Calculated properties

| Formula | Symmetry | Theory | Remark | Enthalpy of formation [eV atom⁻¹] | experiment |
|---|---|---|---|---|---|
| TaTiSiGe | Pm | PBEsol | - | -0.53 | - |
| Ga4NbSc | F222, No. 22 | PBEsol | - | -0.27 | - |
| hexagonal tungsten trioxide | P6/mmm, No. 191 | LAK | doubtful: it includes the strain energy of another functional's geometry | -2.35 | WO3 (monoclinic, P21/c): formation enthalpy -842.7 kJ/mol, or -2.184 eV/atom (298 K) |
| IrRh | Pmmm, No. 47 | PET-OMat-S (machine-learned potential) | - | -0.01 | - |
| CuIn4 | I4/mmm, No. 139 | PBE | - | 0.06 | - |
| GaGe2Nb | P63mc, No. 186 | r²SCAN | - | 0.23 | - |
| AlN6Sc5 | Cm, No. 8 | PBE | doubtful: it includes the strain energy of another functional's geometry | -1.69 | - |
| Se3TeW2 | Pmc21, No. 26 | PBE+D3(BJ) | - | -0.42 | - |
| Ge2Sb2SeTe4 | Cm, No. 8 | rev-vdW-DF2 | doubtful: it includes the strain energy of another functional's geometry | -0.07 | - |
| PdPtGe | Pm | PBE | - | -0.44 | - |
| NiAgSnSb | Pmn21 | PBE | - | 0.01 | - |
| SnGeSb4Te8 | Cm | PBEsol | - | -0.05 | - |
| Bi2K3O9Ta | P4/mmm, No. 123 | PBEsol | - | -1.68 | - |
| Mo3NbTaTi | Cmm2, No. 35 | LDA | - | -0.10 | - |
| SSe7W4 | P3m1, No. 156 | r²SCAN | doubtful: it includes the strain energy of another functional's geometry | -0.62 | - |
| Ta2Nb2TiMoN6 | P-6 | SevenNet-0 (machine-learned potential) | - | -0.86 | - |
| BaO9Sr2Ti3 | P4/mmm, No. 123 | PBEsol | - | -3.28 | - |
| GeS2Sn | Cmc21, No. 36 | rev-vdW-DF2 | - | -0.46 | - |
| Ni2PdSn | Fm-3m, No. 225 | PBEsol | - | -0.26 | - |
| O3S3Y4 | P2/m, No. 10 | SCAN | doubtful: it includes the strain energy of another functional's geometry | -2.93 | - |
| PbPd5Sn | R3m, No. 160 | LAK | doubtful: it includes the strain energy of another functional's geometry | -0.20 | - |
| CdCo2Mg3Te6 | Pm, No. 6 | SevenNet-l3i5 (machine-learned potential) | - | -0.36 | - |
| CrNSiTi | R3m, No. 160 | PBEsol | - | -0.84 | - |
| Al2InGaO6 | P-6m2 | r²SCAN | doubtful: it includes the strain energy of another functional's geometry | -2.27 | - |
| BaClK3Se2 | P4/mmm, No. 123 | rev-vdW-DF2 | - | -1.58 | - |
| sodium niobate | R3m, No. 160 | PBEsol | - | -2.59 | NaNbO3 (orthorhombic perovskite, Pbcm): formation enthalpy -1299 kJ/mol (powder, 298 K, oxide melt solution calorimetry with thermochemical cycle) |
| S3TeWZr | P-6m2, No. 187 | optB88-vdW | doubtful: it includes the strain energy of another functional's geometry | -0.95 | - |
| CGaN2 | P63/mmc, No. 194 | optB88-vdW | doubtful: it includes the strain energy of another functional's geometry | 0.08 | - |
| Al4FeHgSe8 | F-43m, No. 216 | PBE | - | -0.65 | - |
| NaCrMoS4 | P2/m | PET-OMat-S (machine-learned potential) | - | -0.73 | - |
| B2MnTa | Amm2, No. 38 | r²SCAN | doubtful: it includes the strain energy of another functional's geometry | -0.59 | - |
| PPb | P4/mmm, No. 123 | r2SCAN+D3(BJ) | - | 0.59 | - |